crystal, space group, case, method, theoretical electronic band gap [eV], expt.
trigonal Cd6Zn6S9Te2Se, P31m, -, HSE06@PBE, 1.5, -
HfGeTe, -, "(100) film, about 10 Å thick", HSEsol+SOC, 0.0, -
tetragonal Mg2RhAu, P4/mmm, "(110) facet, t_film = 6.9 Å", WC, 0.0, -
monoclinic CaLaCuTe3, P2_1/m, -, TASK, 1.2, -
trigonal IrCu3Al6, P3m1, -, DFT (LDA), 0.0, -
tetragonal V3Rh2Pt, P4/mmm, "(110) facet, t_film = 5.7 Å", hybrid DFT (HSE06), 0.0, -
triclinic ordered KInAs0.75P0.25, P1, -, hybrid DFT (HSE06), 0.9, -
PdNi2P, -, "(010)-oriented film, thickness ≈ 8 Å, indices referred to the ordered cell, Rh substituted for the outermost Pd", DFT-PBEsol, 0.0, -
NiCu5Al6, Cmmm, "(010) surface, 6.2 Å film", r²SCAN+rVV10, 0.0, -
cubic ordered Mg2Si0.5Ge0.5O4, F-43m, -, DD-r²SCANH, 7.8, -
TiCr2Te5S, Cm, -, hybrid DFT (HSE06), 0.0, -
RuCuGa2, P4/mmm, "(110) surface, 4.4 Å film", WC, 0.0, -
orthorhombic CaVCrB6, Imm2, -, hybrid DFT (HSE06), 0.0, -
orthorhombic ordered Mg0.4Cd0.6Te, Imm2, -, WC, 1.3, "Mg0.4Cd0.6Te (alloy, F-43m): band gap = 2.35 eV (film, 5 K)"
Sr3Ca4Zn, P4/mmm, "(110) surface, 13.7 Å film", r²SCAN+D3(BJ), 0.0, -
tetragonal AgSn4, P4/nbm, "(101) facet, t_film = 6.6 Å", hybrid DFT (HSE06), 0.0, -
MgCdS2, R3m, -, TASK, 3.4, -
hexagonal Zr4ZnGaC2, P-6m2, "(11-20) facet, t_film = 6.6 Å", hybrid DFT (HSE06), 0.0, -
monoclinic Ca2Pd3Sb2, C2/m, -, HISS, 0.0, -
IrNi3B2, -, "(100)-oriented film, film thickness ~11 Å, {111}-oriented with respect to the parent cubic axes, Rh in place of the outermost Ir", hybrid DFT (HSE06), 0.0, -
rhombohedral PdNi3, R-3m, "(11-20) facet, t_film = 5.1 Å", hybrid DFT (HSE06), 0.0, -
tetragonal Zr3Fe2Ir, P4/mmm, -, PBEsol+DMFT, 0.0, -
monoclinic Ca2AgCu2, C2/c, "(010) facet, t_film = 11.1 Å", hybrid DFT (HSE06), 0.0, -
rhombohedral Mg2Pd4AuBi, R-3m, "(11-20) facet, t_film = 4.5 Å", AM05, 0.0, -